{"compound": "Na2CdCl2Br2", "space_group": "I4/mmm", "method": "DFT-r2SCAN", "lowest optical phonon at the zone centre (negative if imaginary) [cm⁻¹]": -79.37, "mean electronic relative permittivity": 2.884, "long-wavelength refractive index (mean over directions)": 1.698, "birefringence (extraordinary less ordinary index)": 0.016}
{"compound": "GeSi3", "space_group": "P2/m", "system": "ε_biax = -0.5% in the (010) plane", "method": "DFT-PBEsol", "remark": "without LO-TO splitting", "highest zone-center phonon frequency [cm⁻¹]": 499, "expt.": "Si0.75Ge0.25 (diamond-type random alloy, Fd-3m): highest zone-centre phonon = 502 cm⁻¹ (film, 300 K, Raman scattering)"}
{"compound": "TaCo5", "space_group": "Cmmm", "method": "DFT-r2SCAN", "lattice constant a [Å]": 3.559, "lattice constant b [Å]": 10.99, "lattice constant c [Å]": 3.573, "density [g/cm³]": 11.30, "mean distance to the nearest neighbour [Å]": 2.457, "mean distance from Ta to its 12 nearest neighbours [Å]": 2.590}
{"compound": "LiAuP2", "space_group": "C2/m", "method": "DFT-r2SCAN", "volume [Å³ per atom]": 19.1}
{"compound": "ZrIrZnIn", "space_group": "F-43m", "system": "uniaxial strain ε = +2% along [110]", "method": "DFT-PBEsol", "volume [Å³ per atom]": 17.1}
{"compound": "Sc3NiAl5", "space_group": "P-62m", "method": "DFT-HSE06", "elastic constant C33 [GPa]": 167.7, "elastic constant C44 [GPa]": 97.87, "Poisson's ratio (Hill average)": 0.193, "longitudinal speed of sound in a polycrystal [km/s]": 7.583, "transverse speed of sound in a polycrystal [km/s]": 4.678, "elastic Debye temperature [K]": 590.8}
{"compound": "CaAl2C2", "space_group": "P-3m1", "method": "DFT (LDA)", "calculated smallest direct gap [eV]": 1.870}
{"compound": "Cu3Ge", "space_group": "I4/mmm", "method": "OFR2", "volume [Å³ per atom]": 12.2}
{"compound": "Cd2Sn2AsSb3", "space_group": "C2", "system": "+3% uniaxial strain along [100], other dimensions held", "method": "DFT-r2SCAN", "remark": "without LO-TO splitting", "highest zone-center phonon frequency [cm⁻¹]": 194}
{"compound": "Pt2CuLi", "space_group": "Pmmm", "method": "WC", "formation energy [eV per atom]": -0.27}
{"compound": "ZrMo3CN3", "space_group": "P3m1", "system": "on the lattice of TiMo3CN3", "method": "DFT-HSE06", "density of states within about 0.2 eV of the Fermi level [states/eV per atom]": 0.292}
{"compound": "Ag2GeMoN4", "space_group": "I-4", "method": "DFT-HSE06", "volume [Å³ per atom]": 13.7}
{"compound": "Mg3Ga2O6", "space_group": "R3m", "method": "evGW0@r²SCAN", "calculated smallest direct gap [eV]": 4.913}
{"compound": "SnGe3O4", "space_group": "P1", "system": "+1.5% biaxial strain in the (001) plane", "method": "DFT (LDA)", "volume [Å³ per atom]": 15.7}
{"compound": "WC-type RuB", "method": "RPA@r²SCAN", "formation energy [eV per atom]": -0.30}
{"compound": "TaVGe", "space_group": "Fmmm", "system": "on the lattice of TaNbGe", "method": "DFT-HSE06", "density of states within about 0.2 eV of the Fermi level [states/eV per atom]": 0.425}
{"compound": "AuIn3As2Te2", "space_group": "P-4m2", "system": "P = 2 GPa", "method": "DFT-r2SCAN", "remark": "without LO-TO splitting", "highest zone-center phonon frequency [cm⁻¹]": 217}
{"compound": "Li3LuAs2", "space_group": "P-3m1", "method": "DFT-PBEsol", "bulk modulus [GPa]": 59}
{"compound": "Mg6CdZn", "space_group": "I4/mmm", "method": "PET-OMat-S (machine-learned potential)", "remark": "without LO-TO splitting", "highest zone-center phonon frequency [cm⁻¹]": 227}
{"compound": "Rb2SiH6", "space_group": "Fm-3m", "method": "DFT-PBEsol", "calculated band gap [eV]": 1.93}
{"compound": "ZnSiN2", "space_group": "R3m", "system": "[1-100], [0001] shear strain component = +2.25%", "method": "MS1", "energy relative to the unstrained cell [meV/atom]": 1.362, "shear stress [GPa]": 1.895}
{"compound": "Ca2Mg3Pd", "space_group": "R-3m", "method": "SevenNet-l3i5 (machine-learned potential)", "volume [Å³ per atom]": 24.6}
{"compound": "In2Al3As2Sb3", "space_group": "R3m", "system": "-4.5% equibiaxial strain in (0001), other strain components zero", "method": "r²SCANh", "calculated band gap [eV]": 1.40}
{"compound": "TiLiB", "space_group": "Cmcm", "method": "DFT-PBEsol", "lowest optical phonon at the zone centre (negative if imaginary) [cm⁻¹]": 221.3}
{"compound": "ScGaAl2N4", "space_group": "P3m1", "system": "P = 3 GPa", "method": "DFT-r2SCAN", "remark": "without LO-TO splitting", "highest zone-center phonon frequency [cm⁻¹]": 800}
{"compound": "BaZnIn2Ge", "space_group": "Imm2", "method": "DFT-PBEsol", "remark": "without LO-TO splitting", "highest zone-center phonon frequency [cm⁻¹]": 192}
{"compound": "BaCa4Bi2O2", "space_group": "Pmm2", "method": "DFT-HSE06", "highest zone-centre vibration of the computed cell [cm⁻¹]": 433.6}
{"compound": "Cu4AgIn", "space_group": "Cmmm", "method": "HISS+SOC", "volume [Å³ per atom]": 14.4}
{"compound": "Hf2N2Te", "space_group": "P63/mmc", "method": "DFT-r2SCAN", "density [g/cm³]": 10.43, "mean distance to the nearest neighbour [Å]": 2.332, "lattice constant a [Å]": 3.670, "lattice constant c [Å]": 13.99, "mean distance from the Te site to its 12 nearest neighbours [Å]": 3.222}
{"compound": "Ti2TaSn", "space_group": "Ama2", "method": "DFT-HSE06", "density of states within about 0.2 eV of the Fermi level [states/eV per atom]": 1.035}
{"compound": "Al2NP", "space_group": "R3m", "method": "DFT-HSE06", "bulk modulus [GPa]": 124}
{"compound": "MnTlAl2", "space_group": "I4/mmm", "method": "DFT-PBEsol", "remark": "not the ground state", "lowest optical phonon at the zone centre (negative if imaginary) [cm⁻¹]": 70.80}